PBEsol run on Ba2PbZn3O6 (C2) (remark: doubtful) finished: harmonic average of the effective mass of holes over crystal directions = 1.850 m_0
PBE run on Ga2Al3As5, (100) film, about 8 Å thick ({110} on the underlying cubic axes), with P for the outermost As finished: ionization potential = 5.39 eV
HSE06@PBE run on ordered W0.5Mo0.5SSe (Pm) finished: calculated minimum direct band gap = 1.900 eV [measured: W0.5Mo0.5SSe (alloy, P63/mmc): optical gap 1.74 eV (nanostructure, UV-Vis absorbance)]
r2SCAN run on Ba2N (R-3m), (11-20) surface, 5.9 Å film finished: mean density of states in a window of roughly ±0.2 eV centred on E_F = 0.596 states/eV per atom
PBE+D3(BJ) run on GaAlNP (R3m), (11-20) slab, film thickness 8.7 Å finished: calculated band gap E_g = 0.27 eV
PBEsol run on MnFe5 (C2/m) finished: shortest nearest-neighbor distance = 2.404 angstrom
HSE06@PBE run on BiSbI6 (R3), atomically thin sheet, layer count 1 finished: ionization potential = 6.59 eV
PBEsol run on MoReS2Te2 (Imm2), P_S center (next to 2 Mo and 1 Re), on 1 of 8 sublattice sites finished: mean density of states in a window of roughly ±0.4 eV centred on E_F = 0.459 states/eV per atom
PBE run on Ca2ZnGe3H2 (Pm), Li substituting for Ca (site 1 of 2), 1 in 8 finished: mean density of states in a window of roughly ±0.4 eV centred on E_F = 0.113 states/eV per atom
PET-OMat-S (machine-learned potential) run on Ge2N2O (Cmc21), (010) surface, 11.6 Å film finished: surface energy γ = 1.46 J/m^2
PBEsol run on TiW2 (P-3m1) finished: V/N = 15.6 Å^3/atom
PBE+D3(BJ) run on TaMo3S8 (P-6m2), Va_Mo^{0} center (site 1 of 2), supercell of 36 atoms finished: average displacement of first-nearest-neighbor atoms away from the defect site = 0.063 angstrom, largest atomic shift in the host crystal = 0.109 angstrom